Computed values

Ag₂SnCl₆ (R-3), (0001) in-plane biaxial strain of -1% / r2SCAN+D3(BJ) / mean atomic volume: 23.7 Å^3/atom
La₃ScPt₄ (P4/mmm) / GGA-PBEsol / mean atomic volume: 21.8 Å^3/atom
Na₃Ca₃Sb₂Bi (P-62m) / HSE / mean atomic volume: 29.5 Å^3/atom
MoP (I41md) / SevenNet-l3i5 (machine-learned potential) / mean atomic volume: 14.4 Å^3/atom [measured: MoP (P-6m2): volume 14.35 Å³/atom (diffraction)]
Pd₆In (R-3) / HISS / mean atomic volume: 15.7 Å^3/atom
CsEuTe2 (P63/mmc), -1.2% uniaxial strain along [0001] / r²SCAN / mean atomic volume: 42.5 Å^3/atom
CrFeIr₂ (Pmmm) / MACE-MPA-0 (machine-learned potential) / mean atomic volume: 13.3 Å^3/atom
Fe₂Co₃Al (C2/m) / PET-OMat-S (machine-learned potential) / mean atomic volume: 11.6 Å^3/atom
Y₆ScInN₈ (C2/m), (001) in-plane biaxial strain of +1% / SevenNet-0 (machine-learned potential) / mean atomic volume: 14.4 Å^3/atom
FeCo₃B₄ (Pmm2) / MACE-MPA-0 (machine-learned potential) / mean atomic volume: 7.8 Å^3/atom
BiO₂ (dibismuth tetroxide) (I4₁/amd) / PET-OMat-S (machine-learned potential) / mean atomic volume: 18.2 Å^3/atom [measured: BiO2 (P21/m): volume 23.80 Å³/atom (298 K, diffraction)]
Eu₂Pt (Fm-3m) / r²SCAN / mean atomic volume: 29.8 Å^3/atom
LaBi (lanthanum monobismuthide) (P4/mmm), at 1.5 GPa / r²SCAN / mean atomic volume: 31.6 Å^3/atom
Nb2Fe3Ni4 (C2/m) / SevenNet-l3i5 (machine-learned potential) / mean atomic volume: 12.5 Å^3/atom
Ba2TiO2S2 (P21/m) / r²SCAN / mean atomic volume: 23.7 Å^3/atom
AlB₄P₅ (R3m) / PET-MAD-S 1.6 (machine-learned potential) / mean atomic volume: 13.1 Å^3/atom
LiCd2ScTe4 (I-42m) / PET-OMAD-S (machine-learned potential) / mean atomic volume: 33.3 Å^3/atom
ScZn2SbO6 (R3) / r²SCAN / mean atomic volume: 11.1 Å^3/atom
C₂H₆Zn (P2₁/c), at 1 GPa / rVV10 / mean atomic volume: 8.9 Å^3/atom
Hf₃ZrIn₂C₂ (P-6m2) / GGA-PBEsol / mean atomic volume: 17.4 Å^3/atom
Co2IrNi (P4/mmm) / MACE-MPA-0 (machine-learned potential) / mean atomic volume: 12.0 Å^3/atom
MoPt₃Cu₂ (P4/mmm) / EAM (force field) / mean atomic volume: 13.8 Å^3/atom
Cd₇STe₆ (R3m), (0001) in-plane biaxial strain of +0.5% / r²SCAN / mean atomic volume: 34.0 Å^3/atom
TaNi₃AlGa (Pmmm) / MACE-MPA-0 (machine-learned potential) / mean atomic volume: 12.9 Å^3/atom